Benchmark for cubic Laves phase SrIr2

Debye temperature: experiment: 214 K (cubic Laves phase C15 (MgCu2 type), ceramic, calorimetric, specific heat); 180 K (calorimetric, T³ term of the low-temperature heat capacity) | calculated: DFT (PBEsol) 257.2 K; PET-OMAD-S (machine-learned potential) 248.4 K; DFT (r2SCAN) 263 K
Lattice constant a: experiment: 7.7 Å (C15); 7.684 Å (MgCu2 type) | calculated: DFT (PBE) 7.751 Å; DFT (PBEsol) 7.647 Å; DFT (r2SCAN) 7.697 Å
Band gap: experiment: 0 eV (a metal, no gap) | calculated: DFT (r2SCAN) 0.00 eV; TPSS 0.00 eV; PBEsol+SOC 0.00 eV; optB88-vdW 0.00 eV; SCAN 0.00 eV; PW91 0.00 eV; vdW-DF2 0.00 eV; DFT-LDA 0.00 eV; DFT (PBE) 0.00 eV; rVV10 0.00 eV; optB86b-vdW 0.00 eV; DFT (PBEsol) 0.00 eV; hybrid DFT (HSE06) 0.00 eV; PW91+SOC 0.00 eV